Computed values

fluorite-type NiSi₂ was studied in r2SCAN, from the optical spectrum, where its plasma frequency of the conduction electrons equals 5.37 eV. In experiments on it, the plasma energy is 4.6 eV.
LiMg₂AlTe₄ [I-4, #82] was studied in HSE, where its computed energy gap equals 3.06 eV.
zinc blende LiF was studied in r²SCAN (remark: without LO-TO splitting), where its ω_max(Γ) equals 454 cm⁻¹. As measured, LiF (Fm-3m) has a highest zone-centre phonon of 305.2 cm⁻¹.
Th₅SiBi₃ [P6₃/mcm, #193] was studied in r2SCAN+rVV10, where its V/N equals 29.3 A^3/atom.
Hg₂SO₃F₂ [Pm, #6] was studied in HSE, where its computed energy gap equals 3.51 eV.
Within r²SCAN, MgNiIn₂ [Cmcm, #63] is found to have a width of the energy window where the principal components of Re ε differ in sign of 0.00 eV, a chroma in the L*a*b* color space of 8, a L* of 80, a red–green coordinate a* of -1, a colour coordinate b* of -8 and a smallest eigenvalue of the plasma frequency tensor of 4.46 eV.
ZnCN2 [I-42d] was studied in r2SCAN+D4, where its minimum splitting between the top two valence bands near the VBM equals 0.05 eV, its minimum eigenvalue of the hole effective-mass tensor equals 1.04 m_0, its hole effective mass in the heaviest direction equals 4.77 m_0 and its separation ΔE between the top valence band and the next lower band at the hole band edge equals 0.09 eV.
Within the Bethe-Salpeter equation (on r2SCAN's bands), Ga₂SiF₆ [Fm-3m, #225] is found to have a S_1 exciton binding energy (BSE) of 0.900 eV, an E(first bright exciton) − E(S_1) of 0.000 meV, a first bright exciton's total oscillator strength of 14.33 per nm³, a lowest bright exciton oscillator strength for optimally polarised light of 14.3 per nm³ and an exciton singlet–triplet splitting of 1603.8 meV.
K₃CuAu₂As₂ [C2/m, #12] was studied in r²SCAN, where its formation enthalpy equals -0.53 eV atom⁻¹.
Y₂AgCd [P4/mmm, #123] was studied in phonons alone in r2SCAN, at 300 K, where its r2SCAN electron mean free path at 300 K equals 4.3 nm.
Within r²SCAN, Lu₂Mg₃Pd₅ [R-3m, #166] is found to have an integrated solar absorptance A_sol of an optically flat surface of 25 %, a −ε′/ε″ (633 nm) of 1.01, a 633 nm reflectivity of 62 %, a light transmittance τ_v of a layer of thickness 10 nm under daylight illumination of 47 %, a reflectivity difference ΔR between polarisations at λ = 633 nm of 3 points and an average interband ε_2 from 800 to 2500 nm of 20.2.
BaS2 [I4/mcm] was studied in an independent-particle absorption spectrum (r2SCAN+rVV10, shifted to HSE06's gap), where its Δn(589 nm) equals 0.197, its index of refraction n for 589 nm light equals 2.34 and its computed absorption onset offset E_onset − E_g equals 0.54 eV.